crystal; symmetry; case; measured; theory; remark; computed lowest direct bandgap [eV]
ε-FeSi; P213; -; smallest direct gap = 0.07 eV (cubic FeSi (B20), single crystal, 7 K, spectroscopic ellipsometry); HSE06; doubtful: the step to a band edge, which was taken from another method's bands, may not hold here; 1.432
TiZr₂Pb₃O₉; Amm2, orthorhombic; -; -; PBE0; -; 4.766
Al2ZrO5; Cmcm; -; -; rev-vdW-DF2; -; 4.987
B₃AlP₄; Cm, monoclinic; -; -; r2SCAN; -; 1.054
CaCH₂O₃Cl; C2/m, monoclinic; ε_biax = +2% in the (001) plane, all other strains zero; -; LDA; -; 3.588
Zr₃HfSe₈; P4̄m2, tetragonal; -; -; GW (G0W0@PBE); -; 0.848
Cs3LuBr6; Fm-3m; at 0.5 GPa; -; RPBE; -; 4.537
MgZn5O6; R3; -; -; HSE06@PBE; -; 2.976
VCaAsO₆; Cm, monoclinic; -; -; r2SCAN; -; 2.602
LiYH₂F₂; R3m, rhombohedral; -; -; GW (G0W0@PBE); -; 6.378
Sn₄S₂TeSe; Pm, monoclinic; (001) plane strained biaxially by +1.2%; -; rVV10; -; 0.741
AlInPAs; R3m, rhombohedral; -; -; HSE06@PBE; -; 1.540
Al2O3; R-3; +0.8% biaxial strain in the (0001) plane; unstrained Al2O3 (hR10, R-3c): band gap = 8.7 eV (ceramic, >99% purity); PBE0@PBE; -; 8.144
rhombohedral aluminium trifluoride; -; -; band gap = 11.0 eV (approximate value); PBEsol; -; 7.709
Mg₃SSe₂; Imm2, orthorhombic; -; -; HSE06@PBE; -; 3.575
Zn₂CdMg₃S₆; Pm, monoclinic; -; -; PBE; -; 2.107
Cd₂Mg₂S₃Se; Cmmm, orthorhombic; (010) plane strained biaxially by +1%; -; HSE03; -; 0.785
Sc2GaAlO6; P-6m2; -2.25% uniaxial strain along [1-100]; -; r2SCAN; -; 4.041
SnGeAs₂; P3m1, trigonal; -; -; r2SCAN+D3(BJ); -; 0.448
GeCl2; -; sheet; -; revPBE; -; 3.327
ZnGeTi₂O₆; R3, rhombohedral; -; -; PBEsol; -; 1.792
NbTaO₅; Pm, monoclinic; uniaxial strain ∥ [100]: -1.5%; -; GW (G0W0@PBE); -; 3.573
NaNO2; Imm2; -2.4% biaxial strain in the (100) plane; unstrained NaNO2 (Imm2): optical gap = 3.14 eV (single crystal, 298 K, approximate, optical absorption edge); PBE0@PBE; -; 5.472
GeSi₅N₈; Pm, monoclinic; (001) plane strained biaxially by +2%; -; HSE06@PBE; -; 5.554